{"formula": "RbFeMo2O8", "sg": "P-3m1", "xc": "B3LYP", "spin moment of Fe [μB]": 4.04, "measured": "RbFeMo2O8 (P-3): ordered moment = 3.9 μB (for Fe, 2 K, neutron diffraction)"}
{"formula": "FeSi2", "sg": "Cmce", "xc": "r2SCANh", "spin moment of Fe [μB]": 0.00}
{"formula": "spinel CdFe2O4", "sg": "Fd-3m", "xc": "PBE+U", "spin moment of Fe [μB]": 3.92}
{"formula": "Fe2BP3O12", "sg": "P63/m", "xc": "PBE+D3", "remark": "D3 may have made this false", "spin moment of Fe [μB]": 3.76}
{"formula": "Fe2(SeO3)3", "sg": "P63/m", "xc": "r2SCAN+D4", "spin moment of Fe [μB]": 3.83}
{"formula": "delafossite CuFeO2", "sg": "R-3m", "xc": "RPBE", "spin moment of Fe [μB]": 3.68, "measured": "ordered moment = 4.4 μB (delafosite, for Fe)"}
{"formula": "hercynite (FeAl2O4)", "xc": "PBE+D3", "remark": "D3 may have made this false", "spin moment of Fe [μB]": 3.13}
{"formula": "rutile FeF2", "sg": "P42/mnm", "xc": "vdW-DF-cx", "spin moment of Fe [μB]": 3.30, "measured": "ordered moment = 4 μB (for Fe, 23 K)"}
{"formula": "gillespite I (BaFeSi4O10)", "xc": "revPBE+D3", "remark": "D3 may have made this false", "spin moment of Fe [μB]": 3.33}
{"formula": "orthoferrite SmFeO3", "sg": "Pnma", "xc": "BEEF-vdW", "remark": "4f moments left out", "spin moment of Fe [μB]": 3.64, "measured": "ordered moment = 3.692 μB (single crystal, for Fe, single-crystal neutron diffraction at 300 K)"}
{"formula": "L12 FePd3", "sg": "Pm-3m", "xc": "r2SCAN+D4", "spin moment of Fe [μB]": 3.56, "spin moment of Pd [μB]": 0.36, "measured": "ordered moment = 3 μB (for Fe, atomically ordered, neutron diffraction), ordered moment = 0.5 μB (Cu3Au type, for Pd)"}
{"formula": "chalcopyrite AgFeSe2", "sg": "I-42d", "xc": "MS2", "spin moment of Fe [μB]": 3.33}
{"formula": "calcite-type FeBO3", "xc": "r2SCAN+D4", "spin moment of Fe [μB]": 3.94, "measured": "ordered moment = 4.7 μB (for Fe, at 77 K)"}
{"formula": "ε-FeSi", "case": "on the r2SCAN structure", "xc": "r2SCAN with its own U and V", "remark": "with U alone", "spin moment of Fe [μB]": 2.47}
{"formula": "orthorhombic perovskite TbFeO3", "xc": "r2SCANh", "remark": "4f moments left out", "spin moment of Fe [μB]": 3.93, "measured": "ordered moment = 4.8 μB (for Fe, 97 K)"}
{"formula": "inverse spinel MgFe2O4", "sg": "Imma", "xc": "RPBE", "spin moment of Fe [μB]": 3.57, "measured": "MgFe2O4 (spinel, Fd-3m): ordered moment = 3.89 μB (for Fe, Fe3+ on tetrahedral A site, 14 mol% Mg on A sites, neutron diffraction)"}